| Crystal | Space group | Case | measured | Functional | Remark | Result |
|---|---|---|---|---|---|---|
| Zr₂TiGeO₈ | Cm | at p = 10 GPa | - | GGA-PBEsol | - | volume 12 Å³ per atom |
| CuAu-type NiPt | - | - | - | GGA-PBEsol | - | longitudinal speed of sound in a polycrystal 4.851 km/s; transverse speed of sound in a polycrystal 2.509 km/s; elastic Debye temperature 357.2 K |
| C | - | freestanding sheet | - | RPBE | - | work function 4.2 eV |
| Hf₆ZrTaN₈ | Fmm2 | +3% (100) biaxial strain | - | GGA-PBEsol | - | density of states within about 0.4 eV of the Fermi level 0.301 states/eV per atom; energy relative to the unstrained cell 37.16 meV/atom; mean in-plane stress, positive in tension 16.86 GPa |
| Ge₂SeTe | P4/mmm | at p = 1 GPa | - | r²SCAN | - | change in volume -1.666 % |
| ReMoS6 | P4/mmm | at 4 GPa | - | rSCAN | - | calculated band gap 0.0 eV |
| CdHgSTe | P3m1 | +2.4% uniaxial strain parallel to [0001] | - | MACE-MPA-0 (machine-learned potential) | - | volume 32 Å³ per atom |
| rock-salt CdO | - | - | volume = 12.94 Å³/atom (diffraction) | LDA+U | - | volume 13 Å³ per atom |
| sigma-Ni₂P₂O₇ | - | +2% (001) biaxial strain | - | PBE+U | not the ground state | largest spin moment on one atom 1.755 μB |
| B1 InN | - | - | InN (P63mc): volume = 15.39 Å³/atom (diffraction) | GGA-PBE | - | volume 13 Å³ per atom |
| Ti₇Nb | Im3̄m | - | - | GGA-PBE | - | density of states within about 0.2 eV of the Fermi level 2.180 states/eV per atom |
| Ba₄SrZr₅O₁₅ | Cmmm | - | - | MACE-MPA-0 (machine-learned potential) | - | formation energy -3.4 eV per atom |
| Li₈GeO₆ | R3̄ | - | - | revTPSS | - | calculated band gap 4.4 eV |
| Ni3In2Bi2 | C2/m | +2.4% biaxial strain in the (010) plane | - | GGA-PBEsol | - | density of states within about 0.2 eV of the Fermi level 0.477 states/eV per atom; energy relative to the unstrained cell 5.276 meV/atom; mean in-plane stress, positive in tension 1.779 GPa |
| WSeTe | - | freestanding sheet, uniaxially strained by -0.5% along a shortest lattice vector | - | GGA-PBEsol | - | ionization energy 4.8 eV |
| Hf₃Zr₂O₁₀ | R3̄m | at p = 16 GPa | - | GGA-PBEsol | - | change in volume -5.245 % |
| GeSi₇C₈ | R3m | - | - | SevenNet-l3i5 (machine-learned potential) | without LO-TO splitting | highest zone-center phonon 881 cm⁻¹ |
| TiWRuAl2 | I4mm | +2% uniaxial strain along [100], other dimensions held | - | r²SCAN | doubtful | energy relative to the unstrained cell 4.011 meV/atom |
| antiperovskite Ca₃SnO | Pm3̄m | applied [001]–[110] shear of +3.6% | - | HSEsol | - | calculated smallest direct gap 0.328 eV |
| InGaN₂ | Cm | applied [100]–[010] shear of +1.8% | In0.5Ga0.5N (alloy, wurtzite, P63mc): band gap = 1.75 eV (film, 295 K, optical absorption) | PBE0@PBE | - | calculated smallest direct gap 2.100 eV |
| LiAuTa2O6 | R3 | - | - | GGA-PBE | - | formation energy -2.2 eV per atom |
| wurtzite InAs | - | - | InAs (F-43m): Poisson's ratio = 0.282 (isotropic average of measured elastic constants), longitudinal speed of sound = 4.28 km/s, transverse speed of sound = 2.35 km/s, Debye temperature = 249 K (bulk value); InAs (sphalerite, F-43m): Vickers hardness = 3.3 GPa | GGA-PBE | - | elastic constant C44 20.52 GPa; Poisson's ratio (Hill average) 0.282; Vickers hardness (empirical estimate) 3.697 GPa; longitudinal speed of sound in a polycrystal 3.917 km/s; transverse speed of sound in a polycrystal 2.158 km/s; elastic Debye temperature 230.5 K |
| Au4Cd | R-3m | - | - | PET-MAD-S 1.6 (machine-learned potential) | - | volume 18 Å³ per atom |
| AuCuSn₂ | P3̄m1 | -1.5% uniaxial strain parallel to [11̄00] | - | GGA-PBE | - | volume 21 Å³ per atom |
| ZrTaNb2N4 | R-3m | at 4 GPa | - | GGA-PBEsol | - | change in volume -1.220 % |
| LiAs | P63/mmc | - | - | SCAN | - | mean Fermi velocity 6.148 10⁵ m/s |
| ZrGeO₄ | P4/nbm | - | ZrGeO4 (I41/a): volume = 10.41 Å³/atom (diffraction) | rigid-ion Morse (force field) | - | volume 10 Å³ per atom |
| Fe₈Pt₄Sn₄Si | I4/m | - | - | GGA-PBE | - | calculated gap between filled and empty bands at the mesh's k-points, which can be wider than the band gap (0 if under 0.1 eV) 0.00 eV |
| hexagonal ZrP | P63/mmc | - | - | GGA-PBEsol | - | lowest optical phonon at the zone centre (negative if imaginary) 110.0 cm⁻¹ |
| Pb2ZnSeTe2 | P-3m1 | - | - | GGA-PBE | - | lowest optical phonon at the zone centre (negative if imaginary) -31.99 cm⁻¹ |
| Li₄Cd₂SnGeS₈ | Pm | at p = 0.5 GPa | - | GGA-PBE | - | calculated smallest direct gap 2.208 eV |
| CoCu5Sn6 | P-3m1 | +2% uniaxial strain along [1-100] | - | GGA-PBE | - | mean transverse strain -0.697 % |